DFT results

- Co (Fm-3m): PBEsol single-crystal elastic constant C12 198.4 GPa, single-crystal elastic constant C44 167.3 GPa, max. atomic spin moment m_s 1.704 μ_B, isotropic Poisson ratio (VRH) 0.292, polycrystalline longitudinal elastic wave velocity v_l 6.603 km/s, shear sound speed (polycrystalline) 3.580 km/s; vs measured: C12 = 160 GPa (298 K), C44 = 92 GPa (298 K), Poisson's ratio = 0.337 (β (fcc), 298 K); Co (cubic close-packed (fcc), nanocrystalline, Fm-3m): ordered moment = 1.8 μB (film, 21.6 nm, for Co, 300 K, SQUID magnetometry); Co (hcp, P63/mmc): longitudinal speed of sound = 5730 m/s (293 K), transverse speed of sound = 3037 m/s (polycrystal)
- RhCo (P-6m2): PBEsol single-crystal elastic constant C12 166.2 GPa, single-crystal elastic constant C13 135.2 GPa, single-crystal elastic constant C33 444.2 GPa, single-crystal elastic constant C44 105.0 GPa, max. atomic spin moment m_s 1.913 μ_B
- ferrite (elemental iron): r2SCAN single-crystal elastic constant C12 154.2 GPa, single-crystal elastic constant C44 99.43 GPa, max. atomic spin moment m_s 2.692 μ_B; vs measured: C12 = 134.7 GPa (bcc, single crystal, 298 K), C44 = 112 GPa (bcc, single crystal, 298 K), ordered moment = 2.2 μB (for Fe, neutron scattering)
- elemental manganese (Im-3m): optB88-vdW (remark: not the ground state) single-crystal elastic constant C12 235.5 GPa, single-crystal elastic constant C44 126.5 GPa, max. atomic spin moment m_s 0.677 μ_B, isotropic Poisson ratio (VRH) 0.416; vs measured: Mn (cubic): Poisson's ratio = 0.24; Mn (α (A12), I-43m): ordered moment = 0.5 μB (for Mn, 24g2 site)
- nickel (Fm-3m): r2SCAN+rVV10 single-crystal elastic constant C12 179.7 GPa, single-crystal elastic constant C44 148.9 GPa, max. atomic spin moment m_s 0.736 μ_B, isotropic Poisson ratio (VRH) 0.291, polycrystalline longitudinal elastic wave velocity v_l 6.310 km/s, shear sound speed (polycrystalline) 3.424 km/s; vs measured: C12 = 150 GPa (10 MHz pulse-echo), C44 = 124.7 GPa (single crystal, 293 K, adiabatic), ordered moment = 0.6 μB (fcc, for Ni, 0 K, neutron diffraction), Poisson's ratio = 0.31 (fcc, 298 K), longitudinal speed of sound = 5810 m/s, or 5.81 km/s (fcc, 293 K), transverse speed of sound = 2990 m/s (polycrystal, unmagnetized)
- L21 VCo2Al: PBEsol single-crystal elastic constant C12 164.8 GPa, single-crystal elastic constant C44 138.1 GPa, max. atomic spin moment m_s 0.873 μ_B, isotropic Poisson ratio (VRH) 0.284, polycrystalline longitudinal elastic wave velocity v_l 7.144 km/s, shear sound speed (polycrystalline) 3.925 km/s; vs measured: ordered moment = 0.92 μB (for Co)
- L12 WCo3: r2SCAN+rVV10 single-crystal elastic constant C12 228.0 GPa, single-crystal elastic constant C44 218.3 GPa, max. atomic spin moment m_s 0.475 μ_B, isotropic Poisson ratio (VRH) 0.267, polycrystalline longitudinal elastic wave velocity v_l 6.280 km/s, shear sound speed (polycrystalline) 3.541 km/s
- YCu2Er (Fm-3m), fixed YCu2In cell: r2SCAN single-crystal elastic constant C12 97.34 GPa, single-crystal elastic constant C44 56.59 GPa, max. atomic spin moment m_s 2.893 μ_B, isotropic Poisson ratio (VRH) 0.328, polycrystalline longitudinal elastic wave velocity v_l 4.564 km/s, shear sound speed (polycrystalline) 2.311 km/s
- Heusler Co2MnSi (Fm-3m): PBE single-crystal elastic constant C12 172.7 GPa, single-crystal elastic constant C44 144.8 GPa, max. atomic spin moment m_s 2.896 μ_B, isotropic Poisson ratio (VRH) 0.287, polycrystalline longitudinal elastic wave velocity v_l 7.000 km/s, shear sound speed (polycrystalline) 3.825 km/s; vs measured: ordered moment = 3.57 μB (Heusler, for Mn)
- isoferroplatinum (Pt3Fe): PBEsol (remark: not the ground state) single-crystal elastic constant C12 212.0 GPa, single-crystal elastic constant C44 114.2 GPa, max. atomic spin moment m_s 3.244 μ_B, isotropic Poisson ratio (VRH) 0.341, polycrystalline longitudinal elastic wave velocity v_l 4.509 km/s, shear sound speed (polycrystalline) 2.217 km/s; vs measured: ordered moment = 3.3 μB (Cu3Au type, for Fe, atomically ordered, neutron diffraction)
- Fe3Sn (Fm-3m): PBEsol single-crystal elastic constant C12 163.7 GPa, single-crystal elastic constant C44 111.5 GPa, max. atomic spin moment m_s 2.555 μ_B, isotropically averaged Drude plasma energy 5.164 eV, directionally averaged resistivity–mean free path product 8.274 10⁻¹⁶ Ω m², isotropic Poisson ratio (VRH) 0.368; vs measured: Fe3Sn (P63/mmc): ordered moment = 2.27 μB (single crystal, for Fe, 2 K, SQUID saturation magnetisation per Fe)
- FeAg (P4/mmm): PBE single-crystal elastic constant C12 58.18 GPa, single-crystal elastic constant C13 99.53 GPa, single-crystal elastic constant C33 156.3 GPa, single-crystal elastic constant C44 64.42 GPa, max. atomic spin moment m_s 2.863 μ_B
- Co3Fe (Pm-3m): PBE single-crystal elastic constant C12 171.2 GPa, single-crystal elastic constant C44 129.8 GPa, max. atomic spin moment m_s 2.623 μ_B, isotropic Poisson ratio (VRH) 0.313, polycrystalline longitudinal elastic wave velocity v_l 6.071 km/s, shear sound speed (polycrystalline) 3.165 km/s
- B2 TiAu: r2SCAN single-crystal elastic constant C12 146.6 GPa, single-crystal elastic constant C44 74.78 GPa, max. atomic spin moment m_s 0.822 μ_B, isotropic Poisson ratio (VRH) 0.424; vs measured: TiAu (Pmma): ordered moment = 0.15 μB (for Ti, at 2 K, by neutron diffraction, on a polycrystal)
- B2 iron rhodium: PBE single-crystal elastic constant C12 163.6 GPa, single-crystal elastic constant C44 109.5 GPa, max. atomic spin moment m_s 3.248 μ_B; vs measured: ordered moment = 3.3 μB (for Fe, neutron diffraction)
- RhRuZn2 (Fm-3m): PBE single-crystal elastic constant C12 159.4 GPa, single-crystal elastic constant C44 110.9 GPa, max. atomic spin moment m_s 0.568 μ_B, isotropic Poisson ratio (VRH) 0.344, polycrystalline longitudinal elastic wave velocity v_l 5.059 km/s, shear sound speed (polycrystalline) 2.468 km/s